| compound | symmetry | system | theory | remark | result | experiment |
|---|---|---|---|---|---|---|
| Ba4 Br10 Ge1 | I4/m, No. 87 | - | HSE | - | calculated band gap 4.06 eV | - |
| Mo5 Ti3 | Im3̄m, No. 229 | using the V₃Mo₅ cell parameters | SevenNet-l3i5 (machine-learned potential) | - | bulk modulus 276 GPa | - |
| Cr1 O4 Sc1 | I4₁/amd, No. 141 | without spin polarization | GGA-PBEsol | - | volume 11.4 Å³ per atom | - |
| Bi9 Cd4 Sr9 | Pbam, No. 55 | - | HISS | - | volume 35.0 Å³ per atom | - |
| Ni3 Sb2 | Ibam, No. 72 | -1% isotropic strain within the (001) plane | SevenNet-0 (machine-learned potential) | - | energy relative to the unstrained cell 1.548 meV/atom; mean in-plane stress, positive in tension -1.578 GPa | - |
| ordered Zr₀.₅Ti₀.₅MnCo | Pc, No. 7 | - | r²SCAN | doubtful: it includes the strain energy of another functional's geometry | energy relative to the P-4m2 order 3.970 meV/atom | - |
| C₂H₇N₃O₂ | P1̄, No. 2 | pressurized to 1 GPa | rVV10 | - | volume 7.5 Å³ per atom | C2H7N3O2 (P-1) at ambient pressure: volume 7.98 Å³/atom (293 K, diffraction) |
| C6H12O6Re2S2 | P-1 | at 2 GPa | HSE | doubtful | hole mass (harmonic mean over directions) 3.221 m_e | - |
| Mn1 Pd3 Pt4 | I4/mmm, No. 139 | - | r2SCAN-L | - | energy of formation -0.21 eV per atom | - |
| O12 Pb2 W2 Y2 Zn1 | R3̄, No. 148 | - | TASK | - | calculated band gap 3.49 eV | - |
| Ir3PtPd | R3m | at 2.5 GPa | GGA-PBEsol | - | density of states within about 0.2 eV of the Fermi level 1.259 states/eV per atom | - |
| Ga4 Mn3 | Immm, No. 71 | - | HLE17 | - | net moment 1.42 μB per atom | - |